We ran PET-OMat-S (machine-learned potential) on TaTi2NiSi4 (Pm) and found that its volume is 14.3 Å³/atom.
When 4H-Au (P63/mmc, hexagonal) (ε_[0001] = +1.5%, uniaxial) is calculated with PET-MAD-S 1.6 (machine-learned potential), the volume is 17.9 Å³/atom. When unstrained Au (Fm-3m) is measured, the volume is 16.88 Å³/atom (293 K, diffraction).
When a sheet of Sb2OS2 (uniaxial ΔL/L_0 = +4.8% along the in-plane direction orthogonal to a shortest lattice vector) is calculated with HSE06 hybrid DFT, the calculated direct band gap is 2.935 eV.
When monoclinic ordered AlTe0.5Se0.5 (Cm, monoclinic) is calculated with DFT-LDA (remark: doubtful: it includes the strain energy of another functional's geometry), the formation energy from the elements is -0.48 eV per atom.
We ran DFT (PBEsol) on monoclinic Ga3Sn (Cm, monoclinic) and found that its volume is 21.7 Å³/atom.
When Cd2ZnS2Se (Imm2) (-3.6% uniaxial strain along [010]) is calculated with PET-MAD-S 1.6+D3(BJ) (machine-learned potential), the strain-induced change in total energy is 5.569 meV per atom and the axial stress under uniaxial loading (tensile positive) is -2.097 GPa.
We ran DFT (PBE) on tetragonal SnBi2S2Te2 (I-4m2, tetragonal) and found that its volume is 30.5 Å³/atom.
We ran r2SCAN meta-GGA on monoclinic ordered Ta0.75Nb0.25N (C2, monoclinic) ([010], [100] shear strain component = +3.38%) and found that its ⟨d_NN⟩ is 2.196 Å, its minimum first-shell distance around Nb is 2.200 Å and its longest Nb bond length in the first coordination shell is 2.299 Å.
We ran MACE-MPA-0 (machine-learned potential) on orthorhombic ordered Ba0.5Sr0.5Zr0.5Ti0.5O3 (Pmm2, orthorhombic) and found that its volume is 14.1 Å³/atom.
We ran PBE+D3(BJ) on monoclinic Cd3SSe2 (Cm, monoclinic) (remark: doubtful: it includes the strain energy of another functional's geometry) and found that its E − E(Imm2 ordering) is 1.812 meV per atom.
When rhombohedral TiNb5N6 (R32, rhombohedral) is calculated with DFT (PBEsol), the formation energy from the elements is -1.45 eV per atom.
We ran SevenNet-l3i5 (machine-learned potential) on monoclinic CuSnZn2O4 (C2/m, monoclinic) and found that its volume is 13.4 Å³/atom.
When monoclinic Hf2GeTiO8 (Pm, monoclinic) is calculated with DFT (PBEsol), the volume is 10.9 Å³/atom.
We ran PBE+D3(BJ) on monoclinic ordered InTe0.5Se0.5 (Cm, monoclinic) (remark: doubtful: the gap is so narrow that the bands may be inverted) and found that its electron effective mass is 0.06 m0.
When trigonal Sn3STe2 (P-3m1, trigonal) (at the lattice parameters of Pb3STe2) is calculated with SevenNet-l3i5 (machine-learned potential), the C44 is 21.74 GPa, the isotropic Poisson ratio (VRH) is 0.265, the speed of sound (longitudinal, polycrystalline) is 2.984 km s⁻¹, the transverse elastic wave velocity in the polycrystal is 1.686 km s⁻¹ and the θ_D from elastic constants is 175.1 K.
When monoclinic ordered ScTaAl1.5Ga0.5Si2 (C2, monoclinic) (biaxial ε_∥ = -3%, (001) plane) is calculated with DFT (PBE), the average DOS within approximately ±0.4 eV of the Fermi level is 0.649 states/eV per atom, the strain-induced change in total energy is 25.59 meV per atom and the average in-plane normal stress (+ tensile, − compressive) is -8.616 GPa.